MoN (molybdenum mononitride) (No. 194) was studied in vdW-DF-cx, where its density of states N(E) averaged over approximately E_F ± 0.2 eV equals 0.378 states/eV per atom.

CdZnAsI (No. 160) (-2% biaxial strain in the (0001) plane) was studied in DFT-PBEsol, where its cell length a equals 4.341 Å, its lattice parameter c equals 21.69 Å, its mass density equals 5.342 g/cm^3, its mean nearest-neighbour (NN) spacing equals 2.505 Å, its shortest I–neighbor distance in the first coordination shell equals 2.834 Å and its distance from iodine to the furthest atom in its first coordination sphere equals 2.834 Å.

Within DFT (LDA), Hf3VO8 (No. 25) is found to have a theoretical energy band gap of 0.0 eV.

ReWMo2O12 (I4mm) (+2.4% uniaxial strain along [001]) was studied in DFT-PBEsol, where its longitudinal stress in uniaxial tension (+) or compression (−) equals 2.273 GPa.

Within rev-vdW-DF2, Ge2Y2Te5 (No. 164) is found to have a mass density of 5.739 g/cm^3, a mean nearest-neighbour (NN) spacing of 2.991 Å, a cell length a of 4.297 Å, a lattice parameter c of 17.39 Å and an Y-site bond length averaged over the 6 nearest neighbours of 3.088 Å.

Within DFT-PBEsol, TiMoN2 (P-6m2) is found to have an enthalpy of formation of -1.1 eV per atom.

Within PBE+D3(BJ), ordered Al0.5Ga0.5As (No. 46) (remark: doubtful: it includes the strain energy of another functional's geometry) is found to have an enthalpy of formation of -0.4 eV per atom.

Within DFT (LDA), CdAu2Sn (No. 216) (on the lattice of CdZn2Sn) is found to have an avg. Fermi velocity v_F of 11.51 10⁵ m/s.

BaSrTi2O6 (Pm) was studied in DFT-PBE (remark: doubtful), where its directionally averaged hole effective mass (harmonic mean) equals 1.181 m_0.

Within DFT (LDA), MnZnTe2 (No. 8) (-0.75% biaxial strain in the (010) plane) is found to have a magnetic moment of 0.0 μ_B/atom.

ordered Ge1.5Si1.5N4 (No. 6) (+1.5% uniaxial strain along [100]) was studied in DFT-PBEsol, where its average electron effective mass equals 0.36 m_0.

Within DFT-PBEsol, BVO4 (Cmmm) (remark: doubtful) is found to have a lattice constant b of 6.519 Å.

Within DFT-PBEsol, Sr3Rh2O7 (No. 139) is found to have a theoretical energy band gap of 0.0 eV.

Within MACE-MPA-0+D3(BJ) (machine-learned potential), La2Ag2Hf3O10 (No. 139) is found to have a c11 of 269.9 GPa, a c12 of 48.83 GPa, a c13 of 77.04 GPa, a c33 of 150.4 GPa and a c44 of -18.12 GPa.

Within DFT-PBEsol, Ni4CuIn5 (No. 83) is found to have a mean atomic volume of 15 A^3/atom.

A two-dimensional structure of SnWS3Se was studied in DFT-PBEsol, where its mean nearest-neighbour (NN) spacing equals 2.453 Å, its separation of the outermost nuclei along the surface normal equals 3.294 Å, its cell length a equals 3.256 Å, its lattice constant b equals 6.455 Å and its Sn-site bond length averaged over the 6 nearest neighbours equals 2.726 Å.

Ga8As7P (P3m1) (-2.4% biaxial strain in the (0001) plane, other dimensions held) was studied in GFN1-xTB (tight binding), where its wavenumber of the lowest-lying optical phonon at the Brillouin zone centre (negative if imaginary) equals 25.00 cm-1.

Within DFT (LDA), MgZrSb2 (No. 166) is found to have a density of states N(E) averaged over approximately E_F ± 0.2 eV of 0.369 states/eV per atom and an avg. Fermi velocity v_F of 5.550 10⁵ m/s.

A two-dimensional structure of MoTe2 (molybdenum(IV) telluride) was studied in DFT-PBE, where its ionization energy equals 4.9 eV.

SrTiO3 (Amm2) was studied in DFT-r2SCAN (remark: without LO-TO splitting), where its ω_max(Γ) equals 549 cm-1. In the lab, SrTiO3 (cubic perovskite, Pm-3m) shows a highest zone-centre phonon of 544 cm⁻¹ (single crystal, 300 K, infrared ellipsometry).

Within DFT (LDA), ordered AlP0.5As0.5 (No. 160) (+4.5% biaxial strain in the (0001) plane) is found to have a total energy per atom referenced to zero strain of 44.44 meV per atom and an avg. in-plane stress (+ = tension) of 6.997 GPa.

Within DFT-PBEsol, BaFCl (No. 129) (-0.5% biaxial strain in the (100) plane) is found to have a lattice parameter c of 7.122 Å, a mass density of 4.750 g/cm^3, a mean nearest-neighbour (NN) spacing of 2.791 Å, a shortest F–neighbor distance in the first coordination shell of 2.612 Å, a distance from fluorine to the furthest atom in its first coordination sphere of 2.625 Å and a (100) out-of-plane strain of 0.429 %. When unstrained BaFCl (P4/nmm) is measured, a = 4.416, c = 7.248 Å (diffraction). When unstrained BaFCl (tetragonal, P4/nmm) is measured, the density is 4.51 g/cm³ (291 K).

CoAuSe4 (No. 14) (-1% biaxial strain in the (001) plane) was studied in DFT-PBE, where its density of states N(E) averaged over approximately E_F ± 0.4 eV equals 0.535 states/eV per atom, its total energy per atom referenced to zero strain equals 1.643 meV per atom and its avg. in-plane stress (+ = tension) equals -1.306 GPa.

Within DFT-r2SCAN, SrPbTi2O6 (No. 123) is found to have a mean atomic volume of 12 A^3/atom.